CsH3P2O7·H2O (P-1): theory against experiment

Volume. Calculations give 12.09 Å³/atom with r2SCAN meta-GGA, 12.19 Å³/atom with DFT (PBEsol) and 12.18 Å³/atom with PET-OMat-S+D3(BJ) (machine-learned potential). Measurements give 12.22 Å³/atom (diffraction).